Calculations on CeNa2K2O4 in No. 12 with r²SCAN yield a volume per atom of 17.8 Å^3/atom.
With r²SCAN, we obtain for GaMg14Si in No. 38 a volume per atom of 21.4 Å^3/atom.
With r2SCAN+rVV10, we obtain for CaKPSe4 in No. 11 a volume per atom of 27.8 Å^3/atom.
Calculations on Ba2Ag8S7 in Pmn21 with r²SCAN yield a volume per atom of 22.4 Å^3/atom.
With r2SCAN+rVV10, we obtain for Sn2AgGeTe4 in No. 10 a volume per atom of 27.9 Å^3/atom.
Calculations on Sn2Ni2NbLa in No. 31 with r²SCAN yield a volume per atom of 20.9 Å^3/atom.
Calculations on Zr3Hf7 in No. 71 with r²SCAN yield a volume per atom of 22.5 Å^3/atom.
Calculations on Zn2Rh3Ru in No. 123 with r²SCAN yield a volume per atom of 13.4 Å^3/atom.
With r²SCAN, we obtain for Cu3AsSe4 in Pmn21 a volume per atom of 21.3 Å^3/atom.
With r2SCAN+U, we obtain for UAcCa2O6 in No. 146 a volume per atom of 16.0 Å^3/atom.
Calculations on C2H8N2O3Pt in No. 19 with r2SCAN+rVV10 yield a volume per atom of 8.6 Å^3/atom. When it is measured, the volume is 9.04 Å³/atom (298 K, diffraction).
Calculations on TaPb2Na3Se6 in No. 12 with r2SCAN+rVV10 yield a volume per atom of 25.3 Å^3/atom.
Calculations on K2(PF6)Br in C2/m with r²SCAN yield a volume per atom of 18.4 Å^3/atom.
Calculations on ZnCs4P2 in No. 166 with r2SCAN+rVV10 yield a volume per atom of 41.8 Å^3/atom.
With r2SCAN+rVV10, we obtain for ScBa2GeS5 in No. 36 a volume per atom of 25.3 Å^3/atom.
With r²SCAN, we obtain for NpMn2Li3S6 in No. 12 a volume per atom of 18.1 Å^3/atom.